Simulation summary

Y<sub>6</sub>Bi<sub>3</sub>TeSe<sub>2</sub> in C2/m
functional: r²SCAN+rVV10
elastic modulus c<sub>11</sub>: 118 GPa
elastic modulus c<sub>12</sub>: 34.0 GPa
elastic modulus c<sub>13</sub>: 51.8 GPa
elastic modulus c<sub>22</sub>: 118 GPa
elastic modulus c<sub>23</sub>: 51.9 GPa
elastic modulus c<sub>33</sub>: 103 GPa

TbPtGe in Pnma
functional: r2SCAN
reflectivity at 450 nm: 38 %
reflectivity at 550 nm: 44 %
reflectivity at 633 nm: 45 %
reflectivity at 650 nm: 45 %

ditantalum silicide in Pnma
functional: r2SCAN
remark: metallic, and in good metals electrons carry most of the heat
K/G: 1.79
longitudinal wave velocity: 5.38 km/s
shear wave velocity: 3.05 km/s
average sound speed v<sub>avg</sub>: 3.39 km/s
T<sub>Debye</sub>: 398 K
theoretical minimum κ<sub>L</sub>: 1.0 W/(m K)

YScO<sub>2</sub>(O<sub>2</sub>) in Cm
functional: r²SCAN + SOC
VB spin splitting: 2 meV
conduction-band spin splitting: 2 meV

ZrRhCu<sub>4</sub> in F-43m
functional: r2SCAN
Bader volume averaged over Zr sites: 13.0 Å³
Bader volume averaged over Rh sites: 18.5 Å³
Bader volume averaged over Cu sites: 12.0 Å³

La7Y2 in P-31m
functional: r2SCAN
ΔE<sub>f</sub>: 0.02 eV/atom

Mg<sub>2</sub>NbRh<sub>2</sub> in Cmmm
functional: r2SCAN
principal EFG component V<sub>zz</sub> at the Mg site: 0.63 ×10²¹ V/m²
(V<sub>xx</sub> − V<sub>yy</sub>)/V<sub>zz</sub> at the Mg site: 0.80
modulus of the magnesium nuclear quadrupole coupling e²Qq/h: 3.04 MHz
highest pure quadrupole resonance frequency of magnesium: 0.830 MHz
principal EFG component V<sub>zz</sub> at the Nb site: 0.92 ×10²¹ V/m²
(V<sub>xx</sub> − V<sub>yy</sub>)/V<sub>zz</sub> at the Nb site: 0.30

intermetallic TbNi4Au in F-43m
functional: r2SCAN
reflectivity at 450 nm: 57 %
reflectivity at 550 nm: 65 %
reflectivity at 633 nm: 65 %
reflectivity at 650 nm: 65 %

Na<sub>4</sub>GeSe<sub>4</sub>·14H<sub>2</sub>O in C2
functional: r²SCAN + SOC
split-off energy Δ<sub>so</sub>: 0.15 eV
VB spin splitting: 55 meV
conduction-band spin splitting: 0.00 meV

AuGaI<sub>4</sub> in I-4
functional: r²SCAN+rVV10 shifted to the HSE06 gap
RI at 589 nm (polarization ⊥ c): 2.41
c-axis refractive index at 589 nm: 2.43

LaTa<sub>4</sub>N<sub>6</sub> in Cmcm
functional: r2SCAN
DOS at E<sub>F</sub> with SOC: 0.18 per eV per atom
E<sub>coh</sub> with spin-orbit coupling: 7.04 eV/atom

MnTh2Se5 in C2/c
functional: r²SCAN+rVV10
average volume per atom: 24.8 A^3/atom

zirconium tetrachloride in Pca2<sub>1</sub>
functional: r²SCAN+rVV10
splitting of the top two valence bands: 0.00 eV

W<sub>3</sub>Mo in R-3m
functional: r2SCAN
bare Drude plasma energy: 7.62 eV
energy of the lowest-lying plasmon: 10.60 eV
α<sub>s</sub> (opaque sample): 37 %
VLT (10 nm film): 16 %
hyperbolic window width: 0.00 eV
avg. Im ε<sub>inter</sub> for λ from 800 to 2500 nm: 20

MgZrRhIn in F-43m
functional: r2SCAN
average volume per atom: 18.0 A^3/atom

BaCe2ZnS5 in I4/mcm
functional: r2SCAN
⟨q<sub>Bader</sub>⟩(Ba): 1.54 e
⟨q<sub>Bader</sub>⟩(Ce): 1.87 e
⟨q<sub>Bader</sub>⟩(Zn): 0.94 e
⟨q<sub>Bader</sub>⟩(S): -1.24 e

Ca<sub>5</sub>Rh<sub>3</sub> in P6<sub>3</sub>/mcm
functional: r2SCAN
absorptive part of the interband relative permittivity at 0.5 eV: 62
absorptive part of the interband relative permittivity at 0.75 eV: 33
absorptive part of the interband relative permittivity at 1 eV: 27
absorptive part of the interband relative permittivity at 1.25 eV: 22
absorptive part of the interband relative permittivity at 1.5 eV: 19
absorptive part of the interband relative permittivity at 2 eV: 12

ThAl<sub>4</sub>C<sub>4</sub> in I4/m
functional: r2SCAN
thorium 6d occupation number per atom: 2.1
thorium 5f occupation number per atom: 0.8
Th 5f-band center vs. VBM (occupied states): -1.98 eV
aluminum 3p occupation number per atom: 1.5
carbon 2p occupation number per atom: 3.7
C 2p-band center vs. VBM (occupied states): -2.67 eV

cubic ye'elimite (calcium sulfoaluminate)
functional: r2SCAN
ΔE<sub>f</sub>: -3.07 eV/atom
lab value: Ca4Al6O12(SO4) (mainly orthorhombic ye'elimite with minor cubic polymorph, Pcc2): formation enthalpy -8524 kJ/mol (powder, 298.15 K)

U<sub>3</sub>Ir<sub>3</sub>Sb<sub>4</sub> in I-43d
functional: r2SCAN
principal EFG component V<sub>zz</sub> at the Sb site: -7.20 ×10²¹ V/m²
(V<sub>xx</sub> − V<sub>yy</sub>)/V<sub>zz</sub> at the Sb site: 0.13
modulus of the antimony nuclear quadrupole coupling e²Qq/h: 94.6 MHz
highest pure quadrupole resonance frequency of antimony: 28.3 MHz

MgFe<sub>2</sub>Pt<sub>9</sub> in P4/mmm
functional: r2SCAN
calculated band gap: 0.00 eV

CeCoSb<sub>3</sub> in Pbcm
functional: r2SCAN
net magnetic moment μ: 0.00 Bohr magnetons per atom

SrSmCuSe<sub>3</sub> in Cmcm
functional: r²SCAN+rVV10
electron DOS mass m<sub>de</sub>: 0.72 m₀
conduction-band effective DOS at 300 K: 1.5e+19 cm⁻³
energy offset of the second conduction band from the first: 0.36 eV
hole mass: 0.92 m₀
density-of-states mass m<sub>d</sub>* for holes: 1.4 m₀
N<sub>v</sub> at 300 K: 4.3e+19 cm⁻³

C<sub>15</sub>H<sub>15</sub>N<sub>5</sub>O<sub>3</sub>Zn in P-1
functional: r²SCAN+rVV10
ΔE<sub>f</sub>: -0.22 eV/atom

W<sub>4</sub>Al<sub>11</sub> in P-1
functional: r2SCAN
B<sub>0</sub>: 141 GPa

TiRh<sub>5</sub>Zn<sub>4</sub> in P4/mmm
functional: r2SCAN
real permittivity ε′ at 633 nm: 2.5
imaginary part of the relative permittivity at 633 nm: 18

CsAg<sub>2</sub>(SeO<sub>3</sub>)<sub>2</sub> in P-1
functional: r2SCAN
electron DOS mass m<sub>de</sub>: 6.2 m₀
conduction-band effective DOS at 300 K: 3.9e+20 cm⁻³
energy offset of the next same-spin conduction band: 3.12 eV
hole mass: 1.9 m₀
density-of-states mass m<sub>d</sub>* for holes: 5.9 m₀
N<sub>v</sub> at 300 K: 3.6e+20 cm⁻³

Sr<sub>2</sub>ZrWO<sub>6</sub> in P-1
functional: r²SCAN+U
electron DOS mass m<sub>de</sub>: 1.2 m₀
conduction-band effective DOS at 300 K: 3.4e+19 cm⁻³
energy offset of the next same-spin conduction band: 0.65 eV
hole mass: 4.3 m₀
density-of-states mass m<sub>d</sub>* for holes: 7.2 m₀
N<sub>v</sub> at 300 K: 4.9e+20 cm⁻³

Ca<sub>2</sub>Cu<sub>4</sub>GeSb<sub>3</sub> in P-4m2
functional: r2SCAN
reflection dip wavelength λ<sub>dip</sub>: 600 nm
R at the reflectance dip: 39 %

RuRh<sub>3</sub>Pt<sub>4</sub> in C2/m
functional: r2SCAN
real permittivity ε′ at 633 nm: -35
imaginary part of the relative permittivity at 633 nm: 27

GdAt<sub>2</sub>Br in C2/m
functional: r²SCAN+rVV10
net magnetic moment μ: 0.00 Bohr magnetons per atom

SmAgAs<sub>2</sub> in Pnma
functional: r2SCAN
remark: metallic, and in good metals electrons carry most of the heat
K/G: 1.74
longitudinal wave velocity: 4.29 km/s
shear wave velocity: 2.44 km/s
average sound speed v<sub>avg</sub>: 2.72 km/s
T<sub>Debye</sub>: 292 K
theoretical minimum κ<sub>L</sub>: 0.66 W/(m K)